First-principles data

Pd7Se2 (P21/c, #14), under biaxial strain of -1.2% in the (010) plane by PET-OMat-S (machine-learned potential) => ΔE vs. the undeformed cell 1.710 meV per atom, mean biaxial stress (tension positive) -1.447 GPa
In2Ga2SbAs2P (Pmm2) by PBE => enthalpy of formation -0.2 eV/atom
GeSc2Se2Te2 (Pmm2, #25), under biaxial strain of +1.5% in the (010) plane by SevenNet-0 (machine-learned potential) => ΔE vs. the undeformed cell 3.104 meV per atom, mean biaxial stress (tension positive) 1.169 GPa
ordered SnS0.5Se1.5 (P-3m1, #164), 25% unlike-species pairs, P-3m1 ordering by PBE+D3(BJ) => computed minimum direct band gap 0.812 eV
ordered Na0.5Rb0.5SnI3 (P4/mmm, #123) by PET-OMat-S (machine-learned potential) => enthalpy of formation -0.9 eV/atom
ordered PbHf0.5Ti0.5O3 (Pmm2, #25), under biaxial strain of +1.6% in the (001) plane by PBE => lattice constant a 4.119 Å, unit cell dimension b 8.140 Å, c 4.195 Å, ρ_calc 8.699 g/cm3, average nearest-neighbor distance 2.065 Å, d_min(Pb–first shell) 2.504 Å
3R-TaS2 (R3m), at 0.5 GPa by r²SCAN+rVV10 => average volume per atom 19 A^3/atom [observed: TaS2 (Fmm2) at ambient pressure: volume = 35.06 Å³/atom (diffraction)]
ZrPdNi2Si4 (Pm), +4.5% biaxial strain in the (001) plane by r2SCAN => average volume per atom 14 A^3/atom